When trigonal InNbCSn (P3m1, #156) (0.5 GPa) is calculated with PBE, the calculated energy gap is 0.0 eV. When altaite (PbTe) (uniaxial strain ∥ [001]: -2%) is calculated with HSE06@PBE, the calculated energy gap is 1.1 eV. Measurements on unstrained PbTe (rock salt, Fm-3m) find a band gap of 0.31 eV (300 K). When a sheet of AlSe (at the lattice parameters of GaSe) is calculated with r2SCAN+SOC, the calculated energy gap is 2.3 eV. When trigonal Mo2S3Se (P3m1, #156) (uniaxially strained by +3% along [1-100], zero transverse strain) is calculated with GFN1-xTB (tight binding) (remark: doubtful: it relaxed to a cell whose proportions differ from the given one's by over 8%), the calculated energy gap is 0.6 eV. In experiments on Mo2S3Se (alloy, P63/mmc), the optical gap is 1.79 eV (1 layer, photoluminescence).